Computed values

formula; space group; case; functional; remark; result; observed
K2AcSbS4; P2/m; -; DFT (PBEsol); without LO-TO splitting; maximum zone-center phonon frequency (no LO-TO splitting) 258 1/cm; -
TaTiNb4Si4; P4/m; -; DFT (r2SCAN); -; average volume per atom 15.7 Å3/atom; -
NiRhAl2; Fm-3m; -; hybrid DFT (HSE06); -; average volume per atom 12.6 Å3/atom; -
Zr2TaNbGe2; Immm; +3% biaxial strain in the (001) plane; DFT (r2SCAN); -; average volume per atom 19.4 Å3/atom; -
α-lithium nitridoborate; -; at 15 GPa; DFT (r2SCAN); -; theoretical bandgap 4.25 eV; -
Sc4RuAg3; P4/mmm; -; r2SCAN+SOC; -; density of states N(E) averaged over approximately EF ± 0.2 eV 0.663 states/eV per atom; -
TaSnSSe3; P3m1; -; vdW-DF-cx; -; density of states N(E) averaged over approximately EF ± 0.2 eV 0.605 states/eV per atom; -
caesium dichloroiodide; P63/mmc; -; WC; -; formation enthalpy -1.39 eV/atom; CsICl2 (R-3m): formation enthalpy = -511 kJ/mol (powder, reaction calorimetry with aqueous silver nitrate)
WPt3Cu2; P4/mmm; -; hybrid DFT (HSE06); -; formation enthalpy -0.26 eV/atom; -
BeHg2Zn2S5; R3m; -; PET-MAD-S 1.6 (machine-learned potential); -; bulk modulus 68 GPa; -
ZrPtNi4; F-43m; at 2.5 GPa; DFT (r2SCAN); without LO-TO splitting; maximum zone-center phonon frequency (no LO-TO splitting) 385 1/cm; -
niobium monosulfide; P63/mmc; started as wurtzite; GFN1-xTB (tight binding); -; average volume per atom 20.9 Å3/atom; volume = 15.42 Å³/atom (diffraction)
zirconium diselenide; R-3m; -; r2SCAN+rVV10; -; softest optical mode frequency at q = 0 (negative if unstable) 113.7 1/cm; -
Mg2TiO4; P-3m1; -; r2SCAN+D3(BJ)-ATM; -; low-frequency dielectric constant 9.3; Mg2TiO4 (Fd-3m): static permittivity = 14 (ceramic)
Ca3SnF2; Cmcm; +0.8% biaxial strain in the (001) plane; DFT (r2SCAN); -; average volume per atom 23.1 Å3/atom; -
Ag; Fm-3m; +3% biaxial strain in the (111) plane, other dimensions held; SCAN+rVV10; -; "ab-plane ρ × λ 8.910 10⁻¹⁶ Ω m²; ρλ along the c-axis 8.645 10⁻¹⁶ Ω m²"; -
TiAuGa2; P4/mmm; -; DFT (LDA); -; density of states N(E) averaged over approximately EF ± 0.4 eV 0.483 states/eV per atom; -
ZnAsS3; C2/m; +1% biaxial strain in the (001) plane; r2SCAN+D3(BJ); -; "strain energy 1.943 meV atom⁻¹; mean in-plane stress σ∥ (positive = tensile) 1.484 GPa"; -
BiSb3S4F4; Pm; -; DFT (LDA); -; average volume per atom 17.5 Å3/atom; -
NaCu2VSe4; P-42m; -; r2SCAN+SOC; -; average volume per atom 27.5 Å3/atom; -
SiSn; P-4m2; -; optPBE-vdW; -; density of states N(E) averaged over approximately EF ± 0.2 eV 0.071 states/eV per atom; -
PdAu5; Cmmm; -; EAM (force field); -; average volume per atom 16.6 Å3/atom; -
Ba3SrO4; Cmmm; -; SOGGA; -; formation enthalpy -2.60 eV/atom; -
Cs3Ag2Cl2Br3; I4/mmm; -; DFT (LDA); -; average electron effective mass 0.33 m0; -
GaAl2As3; P3m1; +1% biaxial strain in the (10-10) plane; DFT (r2SCAN); -; theoretical minimum direct band gap 1.459 eV; -
LiSr2CuO4; P4/mmm; -; AM05; -; theoretical minimum direct band gap 0.794 eV; -
Zr4B2SbS; P-6m2; -; hybrid DFT (HSE06); -; average volume per atom 17.5 Å3/atom; -
MgCdZnMoO6; R3; -; EV93; -; orientationally averaged effective hole mass (harmonic average) 2.045 m0; -
Ca2Co3Au; R-3m; -; DFT (r2SCAN); -; average volume per atom 17.1 Å3/atom; -
Mg6SiO8; Fm-3m; -; HSE06+BSE; -; n_BSE(589 nm) 1.773; -
Ba2Zn2SiPb; Amm2; -; SG4; -; average volume per atom 28.9 Å3/atom; -
CaAg2Se2; P-3m1; on the lattice of SrAg2Se2; N12-SX; -; theoretical minimum direct band gap 1.386 eV; -